Calculations on HfSi5C6 (space group P3m1) with optB88-vdW (remark: doubtful: it includes the strain energy of another functional's geometry) yield a formation energy of -0.20 eV atom⁻¹.

Calculations on CdO (cadmium(II) oxide) (space group P42/mnm) with LDA yield a cell volume per atom of 16.4 A^3/atom. When CdO (Fm-3m) is measured, the volume is 12.94 Å³/atom (diffraction).

With HSE06@PBE, we obtain for an ultrathin sheet of GeSe (germanium monoselenide) (at the lattice parameters of GeS) a conduction band minimum below the vacuum level of 3.24 eV.

With PET-OMAD-S (machine-learned potential), we obtain for AlTaO4 (aluminium tantalate) (space group C2/m) (-3.6% biaxial (001) strain at constant perpendicular cell length) an elastic strain energy of 47.92 meV atom⁻¹ and an average in-plane stress (tensile positive) of -19.63 GPa.